First-principles data

* Ca2O(OH)2 (space group P-3m1): HSE06 hybrid DFT theoretical band gap 5.7 eV
* Na2ZrCl6 (space group R-3): HSE06 hybrid DFT theoretical band gap 4.9 eV
* half-Heusler MgPtSb: r2SCAN meta-GGA theoretical band gap 0.0 eV
* CuScSe2 (space group P3m1): HSE06 hybrid DFT theoretical band gap 1.6 eV
* antifluorite Li2Po: HSE06 hybrid DFT theoretical band gap 2.6 eV
* LiLu2Os (space group Fm-3m): r2SCAN meta-GGA theoretical band gap 0.0 eV
* Zn2ScO2N (space group P-3m1): r2SCAN meta-GGA theoretical band gap 1.1 eV
* Li11Ta3O12F2 (space group C2/m): G0W0 with spin-orbit coupling theoretical band gap 5.2 eV
* K4CO4 (space group C2/c): HSE06 hybrid DFT theoretical band gap 4.3 eV
* CuAlTe2 (space group P-4m2): HSE06 hybrid DFT theoretical band gap 1.6 eV [measured: CuAlTe2 (I-42d): band gap 2.06 eV (approximate)]
* PtPb4 (space group P4/nbm): r2SCAN meta-GGA theoretical band gap 0.0 eV [measured: band gap 0 eV (a metal, no gap)]
* beta-PbO (space group Pbcm): DD-r²SCANH with spin-orbit coupling theoretical band gap 3.2 eV [measured: band gap 2.8 eV (massicot (β), approximate value)]
* Zr2Rh2Pb (space group P4/mbm): r2SCAN meta-GGA theoretical band gap 0.0 eV
* antifluorite K2O (space group Fm-3m): r2SCAN meta-GGA theoretical band gap 2.2 eV
* Ba3P2 (space group Pnma): HSE06 hybrid DFT theoretical band gap 1.1 eV
* CuMg2O2F (space group R-3m): r2SCAN meta-GGA theoretical band gap 2.4 eV
* InAlSe2 (space group I4/mcm): HSE06 hybrid DFT theoretical band gap 0.2 eV
* K2BeO2 (space group P21/c): HSE06 hybrid DFT theoretical band gap 4.5 eV
* LiOH (space group P4_2): r2SCAN meta-GGA theoretical band gap 5.3 eV
* CaIn2Se4 (space group I-4): HSE06+D3 theoretical band gap 2.3 eV
* ThTeO4 (space group Pca21): r²SCAN+rVV10 theoretical band gap 3.3 eV
* ThOS (space group P4/nmm): HSE06 hybrid DFT theoretical band gap 2.0 eV [measured: optical gap 2.22 eV (at an unstated temperature, by optical absorption, on a single crystal)]
* Na4MgGe2Se6 (space group C2): HSE06 hybrid DFT theoretical band gap 3.1 eV [measured: band gap 2.53 eV]
* ThTe3 (space group Cmcm): rev-vdW-DF2 theoretical band gap 0.0 eV